Simulation summary

Task: estimate the SevenNet-l3i5 (machine-learned potential) result for substitutional Te on the Bi site (site 1 of 2) in ordered Rb1.5K0.5NaBi in P3m1 (1 of 8 replaced).
Answer: ΔE_sub -1.41 eV

Q: What does hybrid DFT (HSE06) give for the neutral C vacancy (site 1 of 2) in Hf6ZrC3N4 in C2/m (42-atom simulation cell)?
A: The electronic density of states near the Fermi level (within about 0.4 eV) is 0.191 states/eV per atom.

Task: estimate the rev-vdW-DF2 result for substitutional In on the Bi site in Ti6ZnBi in Pm-3 (1 of 4 replaced).
Answer: electronic density of states near the Fermi level (within about 0.4 eV) 1.391 states/eV per atom

Q: What does DFT (PBEsol) give for Ba5SrO6 in C2/m (remark: doubtful)?
A: The conduction-band effective mass is 0.50 m₀.

Task: estimate the DFT (r2SCAN) result for a neutral Zn interstitial in Hf3Pt2PdZnIn2 in Cm (27-atom cell, from the pure elements).
Answer: ΔE_f 2.43 eV

Task: estimate the hybrid DFT (HSE06) result for a (11-20) slab of MgPbSSe in P-6m2 (8.0 Å slab).
Answer: electron affinity (EA) 3.28 eV

Q: What does DFT (r2SCAN) give for the neutral H interstitial in TiGeO4 in Cm (36-atom simulation cell)?
A: The displacement d_max of the most displaced host atom is 0.183 Å.

Task: estimate the vdW-DF2 result for a neutral Ga antisite on the Sb site (next to 6 Ga) in ordered In0.5Ga0.5P0.25Sb0.75 in R-3m (relative to the pure elements, supercell of 32 atoms) (remark: doubtful: it includes the strain energy of another functional's geometry).
Answer: ΔE_f -0.61 eV

Q: What does PET-OMAD-S (machine-learned potential) give for BaMgAl2 in C2/m?
A: The B_0 is 32 GPa.

Task: estimate the hybrid DFT (HSE06) result for CuNb2Sb3 in P-4m2.
Answer: electronic density of states near the Fermi level (within about 0.4 eV) 0.425 states/eV per atom

Q: What does DFT (PBEsol) give for MgPb3S2Se2 in R3m?
A: The E_f is -0.72 eV per atom.

Q: What does rMS-RPBEl give for the neutral F interstitial in Cs4TlBi3 in Pmm2 (32-atom simulation cell)?
A: The electronic density of states near the Fermi level (within about 0.4 eV) is 0.424 states/eV per atom.

Q: What does DFT (LDA) give for a (11-20) slab of yttrium hypocarbide electride in R-3m (10.7 Å slab)?
A: The electronic density of states near the Fermi level (within about 0.2 eV) is 0.805 states/eV per atom.

Task: estimate the hybrid DFT (HSE06) result for a (100) slab of TiPt8 in I4/mmm (4.1 Å slab).
Answer: electronic density of states near the Fermi level (within about 0.2 eV) 1.155 states/eV per atom

Q: What does SOGGA give for a (100) slab of U2Pd2In in P4/mbm (3.7 Å slab)?
A: The computed energy band gap is 0.00 eV.
Measurements on bulk U2Pd2In (P4/mbm) find a band gap of 0 eV (a metal, no gap).

Q: What does DFT (PBEsol) give for a (110) slab of SrYAgSSe2 in Cmcm (3.9 Å slab)?
A: The computed energy band gap is 1.24 eV.

Task: estimate the DFT (r2SCAN) result for a (010) slab of PbCdSnTe3 in Imm2 (9.4 Å slab).
Answer: surface energy σ 0.23 J m-2

Q: What does HSE12s give for a (10-10) slab of WCoGe in P-62m (10.4 Å slab) (remark: doubtful: it includes the strain energy of another functional's geometry)?
A: The surface energy σ is 2.40 J m-2.

Task: estimate the DFT (r2SCAN) result for a neutral Co antisite on the Cu site (next to 10 Co and 2 Cu) in Co5NiCu2 in Pmm2 (32-atom simulation cell).
Answer: electronic density of states near the Fermi level (within about 0.4 eV) 0.842 states/eV per atom, degree of spin polarisation around E_F -66.58 %, total magnetic moment per cell 41.31 μ_B and maximum local spin moment 1.949 μ_B

Task: estimate the r2SCAN+D3(BJ) result for an isolated sheet of ordered HfSSe0.5Te0.5 in Pm (2-layer slab) (remark: doubtful: the gap is so narrow that the bands may be crossed or inverted).
Answer: computed energy band gap 0.09 eV

Task: estimate the r2SCAN+D3(BJ)+SOC result for substitutional Y on the Lu site in LuPdSn in P31m (1 of 9 replaced) (remark: doubtful: it includes the strain energy of another functional's geometry).
Answer: ΔE_sub -0.19 eV

Task: estimate the MS2 result for InSO3H in P-1 (remark: doubtful).
Answer: m_h* (harmonic average over directions) 1.904 m₀

Q: What does optPBE-vdW give for substitutional Au on the Pt site in PtTe5 in Cmmm (1 of 6 replaced)?
A: The electronic density of states near the Fermi level (within about 0.4 eV) is 0.326 states/eV per atom.

Q: What does MACE-MPA-0 (machine-learned potential) give for LaZrSbO6 in P312 (remark: without LO-TO splitting)?
A: The maximum zone-center phonon frequency (no LO-TO splitting) is 626 cm⁻¹.

Task: estimate the Stillinger-Weber (force field) result for ordered Zn0.375Cd0.125Hg0.5Te in Cm.
Answer: polycrystalline shear wave velocity 1.578 km s⁻¹ and θ_D from elastic constants 166.8 K

Q: What does r2SCAN-L give for Co2ZrGe2 in I4/mmm?
A: The electronic density of states near the Fermi level (within about 0.2 eV) is 0.606 states/eV per atom.

Q: What does DFT (PBEsol) give for the (010) surface of Nb2WTiO8 in Cmmm (10.3 Å film)?
A: The work function Φ is 4.13 eV.

Q: What does DFT (r2SCAN) give for a (010) slab of MgPd3P in P21/m (7.8 Å slab)?
A: The work function Φ is 4.53 eV.

Task: estimate the SevenNet-l3i5 (machine-learned potential) result for CsK2CdF5 in Immm.
Answer: polycrystalline shear modulus in the Voigt-Reuss-Hill approximation 14.67 GPa, modulus of elasticity (Hill average) 38.15 GPa, Poisson's ratio (Voigt–Reuss–Hill average) 0.301, isotropic aggregate V_P 3.708 km s⁻¹, polycrystalline shear wave velocity 1.980 km s⁻¹ and θ_D from elastic constants 240.1 K

Q: What does DFT (r2SCAN) give for a (11-20) slab of ordered Al0.5Ga0.5N in P3m1 (4.7 Å slab)?
A: The valence band maximum below the vacuum level is 5.62 eV.

Task: estimate the r2SCAN+D3(BJ)-ATM result for substitutional Sb on the Te site (6-fold site) in Rb2SnTe5 in Fmmm (1 of 20 replaced).
Answer: total magnetic moment per cell 1 μ_B and maximum local spin moment 0.326 μ_B

Q: What does hybrid DFT (HSE06) give for Ti4N3 in I4/mmm?
A: The computed energy band gap is 0.00 eV.